{"formula": "Ga4Al2P3As3", "sg": "P-4m2", "case": "+3% uniaxial strain along [100]", "xc": "HSE", "calculated minimum direct energy gap [eV]": 1.849}
{"formula": "CdHgTe2", "sg": "P-4m2", "xc": "SOGGA11-X", "calculated minimum direct energy gap [eV]": 2.214}
{"formula": "Ca₃Ga₂As₄", "sg": "C2/c, no. 15", "case": "on the lattice of Ca3Ga2P4", "xc": "GGA-PBEsol", "calculated minimum direct energy gap [eV]": 0.596}
{"formula": "InGa₃Te₃S", "sg": "P3m1, no. 156", "case": "at 0.5 GPa", "xc": "DD-PBE0", "calculated minimum direct energy gap [eV]": 1.149}
{"formula": "Ba2ReH7", "sg": "Cm", "case": "-1.6% biaxial strain in the (001) plane", "xc": "HSE", "calculated minimum direct energy gap [eV]": 2.690}
{"formula": "K₂PbHfTe₄", "sg": "P2/m, no. 10", "case": "at 2 GPa", "xc": "DD-PBE0", "calculated minimum direct energy gap [eV]": 0.856}
{"formula": "MgZnO₂", "sg": "P3m1, no. 156", "case": "+4.5% uniaxial strain along [0001], other dimensions held", "xc": "M06-2X", "calculated minimum direct energy gap [eV]": 6.549, "lab value": "MgZnO2 (alloy, P63mc): band gap = 4.5 eV (film)"}
{"formula": "KAuO₂ (potassium aurate)", "sg": "Cmcm, no. 63", "xc": "HSE", "calculated minimum direct energy gap [eV]": 3.848}
{"formula": "NaLiHfF6", "sg": "P312", "xc": "DD-r2SCANH", "calculated minimum direct energy gap [eV]": 13.81}
{"formula": "InGaBSb3", "sg": "Cm", "xc": "HSE", "remark": "doubtful", "calculated minimum direct energy gap [eV]": 0.378}
{"formula": "cubic VFeSb", "case": "+1.5% uniaxial strain along [001], other dimensions held", "xc": "GW (G0W0@PBEsol)", "calculated minimum direct energy gap [eV]": 0.908}
{"formula": "In₃Al₂P₃As₂", "sg": "Imm2, no. 44", "xc": "BLYP", "calculated minimum direct energy gap [eV]": 0.333}
{"formula": "SnGe₃Si₆", "sg": "I4̄m2, no. 119", "xc": "GGA-PBEsol", "calculated minimum direct energy gap [eV]": 0.192}
{"formula": "TlCdRhCl₆", "sg": "P312, no. 149", "case": "+1% biaxial strain in the (10-10) plane", "xc": "optB88-vdW", "calculated minimum direct energy gap [eV]": 1.606}
{"formula": "Sc₂SiGeSe₆", "sg": "R3, no. 146", "case": "-4.5% biaxial strain in the (0001) plane", "xc": "HSE06+D3(BJ)", "calculated minimum direct energy gap [eV]": 1.859, "total energy per atom referenced to zero strain [meV atom⁻¹]": 41.16, "average in-plane normal stress (+ tensile, − compressive) [GPa]": -6.742}
{"formula": "zircon-type lutetium orthovanadate", "sg": "I4₁/amd, no. 141", "case": "at 6 GPa", "xc": "optB88-vdW", "calculated minimum direct energy gap [eV]": 2.865, "lab value": "LuVO4 (I41/amd) at ambient pressure: band gap = 3.8 eV (single crystal)"}